Computed values

Ru2CoAg (Pmmm); DFT-PBE; heat of formation: 0.48 eV/atom
SnMgO₂ (P4mm, No. 99); HSE06@PBE; theoretical smallest direct gap: 2.915 eV
MnFeNi2 (Pmmm), -1% biaxial strain in the (100) plane; DFT-PBE; average volume per atom: 11.7 Å^3/atom
NbP (I4₁md, No. 109), uniaxial [001] strain of +2%; HSE03; theoretical band gap: 0.00 eV; vs experiment: unstrained NbP (non-centrosymmetric tetragonal, I41md): band gap = 0 eV (metallic, no gap)